Computed values

Within PBE+D3(BJ), 2H-WSe2 (P63/mmc) (+1.2% biaxial strain in the (0001) plane) is found to have a volume of 20.3 Å³ per atom. In the lab, unstrained WSe2 (P63/mmc) shows a volume of 20.15 Å³/atom (diffraction).
the niobium tungsten hafnium germanide NbWHf2Ge8 (Pmmm, No. 47) was studied in PBE+rVV10L, where its volume equals 16.9 Å³ per atom.
Within PET-OMat-S (machine-learned potential), t-HfO2 ((001) in-plane biaxial strain of +1%) is found to have a volume of 11.4 Å³ per atom. In the lab, unstrained HfO2 (P21/c) shows a volume of 11.53 Å³/atom (diffraction).
the strontium cobalt iridium oxide Sr3CoIrO6 (R-3c, No. 167) was studied in DFT-PBEsol, where its volume equals 13.2 Å³ per atom.
Co5Ge2Si3 (C2/m, No. 12) ((001) in-plane biaxial strain of -0.75%) was studied in MACE-MPA-0 (machine-learned potential), where its volume equals 11.1 Å³ per atom.
InBN2 (C2/m, No. 12) was studied in rev-vdW-DF2, where its volume equals 11.2 Å³ per atom.
Cd2SSe (P3m1, No. 156) ((10-10) in-plane biaxial strain of +0.8%) was studied in DFT-PBE, where its volume equals 28.1 Å³ per atom.
Within DFT-PBEsol, the scandium lutetium aluminum selenide ScLuAl2Se6 (P2_1/c, No. 14) is found to have a volume of 22.7 Å³ per atom.